When Cd4Zn2Se5Te in P3m1 (2 GPa) is calculated with Stillinger-Weber (force field) (remark: without LO-TO splitting), the highest zone-center phonon is 322 cm-1.

When Ir4Cd4AlB in C2/m (on the lattice of Ir4In4AlB) is calculated with DFT (PBEsol) (remark: without LO-TO splitting), the highest zone-center phonon is 647 cm-1.

When Ni3S in Cmcm (lattice parameters set to Pd3S values) is calculated with MACE-MPA-0 (machine-learned potential) (remark: without LO-TO splitting), the highest zone-center phonon is 326 cm-1.

When Al5N3O3 in Pmm2 is calculated with SevenNet-0 (machine-learned potential) (remark: without LO-TO splitting), the highest zone-center phonon is 980 cm-1.

When beta-vanadium pentoxide (+2.4% (001) biaxial strain) is calculated with rVV10 (remark: without LO-TO splitting), the highest zone-center phonon is 1038 cm-1. As measured, unstrained V2O5 (P21/m) has a highest zone-centre phonon of 1017 cm⁻¹ (powder, Raman spectroscopy).

When NbW3 in P4/mmm is calculated with DFT-LDA (remark: without LO-TO splitting), the highest zone-center phonon is 264 cm-1.

We ran DFT (r2SCAN) on Zr4PdPt in P4/mmm (remark: without LO-TO splitting) and found that its highest zone-center phonon is 230 cm-1.

When Si6GeC5 in P31m (+1.5% [1-100]/[0001] shear strain) is calculated with DFT (PBEsol) (remark: without LO-TO splitting), the highest zone-center phonon is 805 cm-1.

When YFeSi in P4/nmm is calculated with SevenNet-l3i5 (machine-learned potential) (remark: without LO-TO splitting), the highest zone-center phonon is 354 cm-1.

When Ti2NbAlC2 in P3m1 is calculated with DFT (PBEsol) (remark: without LO-TO splitting), the highest zone-center phonon is 668 cm-1.

We ran DFT (PBEsol) on Sc3InO6 in P-3m1 (remark: without LO-TO splitting) and found that its highest zone-center phonon is 657 cm-1.

When TaNiGa in F-43m (-1% (001) biaxial strain) is calculated with optB88-vdW (remark: without LO-TO splitting), the highest zone-center phonon is 271 cm-1.